Computed values

Crystal	Symmetry	Case	Functional	Remark	Highest Γ-point phonon frequency [cm⁻¹]	experiment
AgW	Pm3̄m, #221	under 8 GPa	PBE	without LO-TO splitting	166	-
BInN₄Sc₂	Cm, #8	-	SevenNet-0 (machine-learned potential)	without LO-TO splitting	1503	-
Fe₃Mo₃Si₆Zr	Cmm2, #35	-	PET-OMat-S (machine-learned potential)	not the ground state; without LO-TO splitting	452	-
Cd₃SeTe₂	P3m1, #156	uniaxial strain ε = -1.2% along [0001]	LDA	without LO-TO splitting	189	-
AuMn₂	I4/mmm, #139	-	SevenNet-0 (machine-learned potential)	not the ground state; doubtful: it relaxed to a cell whose proportions differ from the given one's by over 8%; without LO-TO splitting	308	-
Y2Te2S	R-3m	-	r2SCAN+rVV10	without LO-TO splitting	241	-
CdKSb	P4/nmm, #129	-2% (001) biaxial strain	LDA	without LO-TO splitting	161	-
O₆Pb₂SnTi	Pmm2, #25	-	MACE-MPA-0 (machine-learned potential)	without LO-TO splitting	681	-
WGe₂ (tungsten digermanide)	I4/mmm, #139	+1% (100) biaxial strain	PBEsol	without LO-TO splitting	262	-
MgZnO2	Pmn21	+0.8% biaxial strain in the (001) plane	PBE	without LO-TO splitting	525	-
H₂MgO₅S	C2/c, #15	-	SevenNet-l3i5 (machine-learned potential)	without LO-TO splitting	3158	highest zone-centre phonon 3367 cm⁻¹ (powder, 295 K, FTIR transmission in KBr)
PbCl2	-	sheet	PBEsol	without LO-TO splitting	186	-